DFT results

Within PBE, tsumgallite (HGaO$_{2}$) is found to have a volume of 8.5 Å³ per atom. Measurements on it find a volume of 8.19 Å³/atom (diffraction).
Within LDA, monoclinic GeSi$_{2}$ [C2/m, No. 12] is found to have a volume of 20.2 Å³ per atom.
Within PBE, tetragonal BaSrF$_{4}$ [P4/mmm, No. 123] (+1% (100) biaxial strain) is found to have a volume of 18.8 Å³ per atom.
Within PBEsol, rhombohedral Al$_{2}$PAs [R3m, No. 160] is found to have a volume of 21.7 Å³ per atom.